Rb4PbO3 (Pbca): calculated and measured properties

Volume. Calculations give 25.02 Å³/atom with r2SCAN and 24.19 Å³/atom with r²SCAN+rVV10. Measurements give 24.84 Å³/atom (diffraction).